Simulation summary

[DFT (r2SCAN)] BiInCo4 (space group P-6m2): net moment = 0.95 μB per atom
[DFT (LDA)] beta-PdBi2: density of states within about 0.2 eV of the Fermi level = 0.392 states/eV per atom, mean Fermi velocity = 9.155 10⁵ m/s
[DFT-PBEsol] Cu4PdNiSn2 (space group Pmm2): longest distance from Pd to its first shell of neighbours = 2.861 Å
[vdW-DF2] rhombohedral TaBiBa2O6, (0001) biaxial strain, ε∥ = -3%, ε⊥ = 0: calculated band gap = 2.70 eV [observed: TaBiBa2O6 (R-3): band gap 3.2 eV (film, 40 nm, optical absorption)]
[PBE+D4] HgZn5Se2Te4 (space group P3m1): energy of formation = -0.39 eV per atom
[DFT (r2SCAN)] PdNi3 (space group Fm-3m), pressure: 4 GPa (remark: doubtful): mean Fermi velocity = 3.530 10⁵ m/s
[DFT-PBE] Si2Ge (space group P6_3/mmc): density of states within about 0.2 eV of the Fermi level = 0.462 states/eV per atom
[DFT-PBEsol] SnZrSrBaO6 (space group P4_2/mmc): calculated band gap = 4.36 eV
[DFT-PBEsol] Ga6P2As3Sb (space group Cm), +6.75% shear strain between [100] and [010]: energy relative to the unstrained cell = 11.69 meV/atom, shear stress = 2.424 GPa
[PET-OMat-S (machine-learned potential)] Co2FeTe4 (space group C2/m): bulk modulus = 48 GPa
[Stillinger-Weber (force field)] ordered Cd0.25Hg0.75Te (space group P-4m2), strained +1.5% in shear between [100] and [001] (remark: without LO-TO splitting): top optical phonon = 193 cm⁻¹
[PBE+D3(BJ)] WMoSe4 (space group P-6m2): hole mass (harmonic mean over directions) = 0.873 m_e
[SevenNet-0 (machine-learned potential)] AuSbTe2 (space group P3m1): lowest optical phonon at the zone centre (negative if imaginary) = 12.25 cm⁻¹
[PET-OMat-S (machine-learned potential)] NiCo2Rh (space group Pmm2), ε_[010] = -2.4%, uniaxial: volume = 11.6 Å³ per atom
[DFT (r2SCAN)] Pd2TiTaSi4 (space group Pm): density of states within about 0.2 eV of the Fermi level = 0.318 states/eV per atom
[DFT (r2SCAN)] MnNa4F7 (space group I-4m2): largest spin moment on one atom = 3.760 μB
[rSCAN] Hf3N2O3 (space group Cmcm), pressure: 8 GPa (remark: doubtful: the result may have an error that comes from the set-up or the analysis): mean electron mass = 1.22 electron masses
[DFT-PBEsol] lanthanum copper oxysulfide (LaCuOS) (space group P4/nmm): lattice constant a = 3.936 Å, lattice constant c = 8.380 Å, density = 6.408 g/cm³, mean distance to the nearest neighbour = 2.360 Å [observed: a = 3.999, c = 8.522 Å (polycrystal, X-ray diffraction), density 6.14 g/cm³ (measured density)]
[PBE+U] CoV3P4O16 (space group Pm): lattice constant a = 4.900 Å, lattice constant b = 5.870 Å, lattice constant c = 10.01 Å, β of the conventional cell = 90.80 °
[DFT-PBE] CrZrNbN3 (space group I4mm), under biaxial strain of -0.5% in the (001) plane: density of states within about 0.4 eV of the Fermi level = 0.405 states/eV per atom, energy relative to the unstrained cell = 0.903 meV/atom, mean in-plane stress, positive in tension = -2.687 GPa
[DFT (r2SCAN)] MgGeN2 (space group R-3m) (remark: doubtful: it includes the strain energy of another functional's geometry): energy of formation = -0.48 eV per atom
[PBE+D3(BJ)] Sc2HgSe2Te2 (space group R3m), on the lattice of Sc2HgS2Te2: mean distance to the nearest neighbour = 2.673 Å, mean distance from the Se site to its first shell of neighbours = 2.637 Å
[PET-OMAD-S+D3(BJ) (machine-learned potential)] GaYN2 (space group R-3m) (remark: without LO-TO splitting): top optical phonon = 588 cm⁻¹
[HSE06@PBE] lead zirconate (PbZrO3) (space group Amm2), strained +2.25% in shear between [001] and [010]: calculated smallest direct gap = 3.946 eV